Q: What does r²SCAN give for AcTaO$_4$ (space group #36)?
A: The density ρ is 9.18 g/cm^3, the energy above the lowest-energy combination of other phases is -86 meV per atom and the cohesive energy (E$_{coh}$) is 7.34 eV atom⁻¹.

Task: estimate the GGA-PBE result for ZrAl3-type MnPd$_3$.
Answer: density ρ 10.30 g/cm^3, energy above the lowest-energy combination of other phases -21 meV per atom, cohesive energy (E$_{coh}$) 3.98 eV atom⁻¹ and density of states at the Fermi level 0.91 per eV per atom

Q: What does r²SCAN give for LiEuBrCl$_2$ (space group #62)?
A: The mean atomic volume is 24.0 Å3/atom.

Q: What does GW (G0W0@HSE06) give for Rb$_3$Sn$_2$HO$_3$ (space group #164) (start: HSE06)?
A: The theoretical band gap is 3.73 eV.

Q: What does r2SCAN+rVV10 give for RbHgCl$_3$ (space group #221)?
A: The mean atomic volume is 28.9 Å3/atom.

Task: estimate the r2SCAN+U result for Ni3O4 (space group Fd-3m).
Answer: density ρ 5.84 g/cm^3, energy above the lowest-energy combination of other phases 38 meV per atom and density of states at the Fermi level 0.39 per eV per atom

Task: estimate the r²SCAN result for betaII-Li$_2$ZnSiO$_4$.
Answer: E$_f$ -2.50 eV atom⁻¹

Task: estimate the r²SCAN result for calcite-type GaBO$_3$.
Answer: mean atomic volume 8.6 Å3/atom
Measurements on it find a volume of 8.53 Å³/atom (100 K, diffraction).